Calculated properties

| Compound | Symmetry | System | expt. | Method | Remark | Result |
|---|---|---|---|---|---|---|
| MgCu2 | Fd-3m | (111) in-plane biaxial strain of -1.5% | - | EAM (force field) | - | E_strained − E_unstrained 3.753 meV/atom; ⟨σ∥⟩ (tension positive) -2.708 GPa |
| ordered Si0.5Ge0.5 | P3m1 | (0001) in-plane biaxial strain of +0.75% | - | DFT-PBEsol | - | lowest zone-center optical phonon frequency (negative if imaginary) 69.21 cm-1 |
| D022 niobium trialuminide | I4/mmm | shear strain of +0.75% between the [110] and [001] directions | unstrained NbAl3 (phase not stated): band gap = 0 eV (metallic, no gap) | DFT-PBE | - | calculated energy gap 0.00 eV |
| Ni3Cu4 | C2/m | - | - | DFT (LDA) | - | maximum local spin moment 0.000 μB |
| ordered Mg0.5Zn0.5O | R3m | - | - | DFT-PBEsol | - | density 4.275 g/cm^3; ⟨dNN⟩ 1.967 Å |
| La2YLuO6 | P3m1 | -2% biaxial strain in the (0001) plane | - | DFT-PBEsol | - | conduction-band effective mass 1.47 m_e |
| scandium orthoniobate | Cmmm | - | - | DFT-PBE | - | density 4.635 g/cm^3; ⟨dNN⟩ 2.004 Å; unit-cell edge length a 6.693 Å; b-axis lattice constant 6.906 Å; cell parameter along the c axis 3.129 Å; average Sc-site bond length (6 nearest neighbors) 2.115 Å |
| cubic strontium titanium trioxide | - | at 4 GPa | - | DFT-PBE | doubtful | hole effective mass (harmonic mean over directions) 1.104 m_e |
| W3Mo2 | Fmmm | - | - | AM05 | - | DOS near EF (about ±0.2 eV) 0.531 states/eV per atom |
| TiTa | Cmmm | +1% biaxial strain in the (001) plane | - | EAM (force field) | without LO-TO splitting | maximum zone-center phonon frequency (no LO-TO splitting) 243 cm-1 |
| CrFeZnIn | P4mm | - | - | DFT-PBE | - | magnetic moment 1.33 μB/atom |
| WS2 | - | sheet | - | DFT-PBEsol | - | lowest zone-center optical phonon frequency (negative if imaginary) 295.3 cm-1 |
| L12 AuCu3 | - | lattice fixed to that of PdCu3 | unstrained AuCu3 (Pm-3m): bulk modulus = 152 GPa | EAM (force field) | - | compression modulus 104 GPa |
| ordered SnS0.5Se0.5 | P2_1/c | - | - | DFT-PBEsol | - | density 5.870 g/cm^3; ⟨dNN⟩ 2.670 Å; unit-cell edge length a 5.919 Å; b-axis lattice constant 11.29 Å; cell parameter along the c axis 5.909 Å; cell angle beta (conventional cell) 92.95 ° |
| Fe2PtPd | P4/mmm | - | - | EAM (force field) | - | lowest zone-center optical phonon frequency (negative if imaginary) 90.54 cm-1 |
| bct indium metal | - | at 4 GPa | In (I4/mmm) at ambient pressure: volume = 26.02 Å³/atom (diffraction) | PBE+D4 | doubtful: it relaxed to a cell whose proportions differ from the given one's by over 8% | cell volume per atom 24.0 Å3/atom |
| YRu3SnSi | P-6m2 | (0001) in-plane biaxial strain of +2.4% | - | DFT-PBE | - | magnetic moment 0.08 μB/atom |
| hafnium(IV) selenide | Pa-3 | - | - | PET-OMAD-S+D3(BJ) (machine-learned potential) | - | compression modulus 94 GPa |
| K2Fe3Ge5O14 | P-1 | - | - | DFT-r2SCAN | - | magnetic moment 0.17 μB/atom |
| IrCo2Pt | I-4m2 | - | - | SevenNet-0 (machine-learned potential) | - | cell volume per atom 13.1 Å3/atom |
| trimanganese silicide | Pm-3m | lattice fixed to that of Ni3Si | - | DFT-PBEsol | - | magnetic moment 1.13 μB/atom |
| HfZrSe2Te2 | P2/m | -2.4% axial strain in the [001] direction | - | revTPSS | - | DOS near EF (about ±0.2 eV) 0.159 states/eV per atom |
| Sb2Te3 | R-3m | - | - | revPBE+D3 | - | stiffness matrix element C44 23.13 GPa |
| ordered MoSe0.25S1.75 | Cm | (001) in-plane biaxial strain of +1.5% | - | PBE+D3(BJ) | - | maximum first-shell Se–neighbour separation r_max 2.529 Å; lattice strain perpendicular to the (001) planes -0.569 % |